## AsMnNa (#129)
DFT (PBEsol) results
volume: 19.0 Å³/atom
experiment: volume 20.87 Å³/atom (diffraction)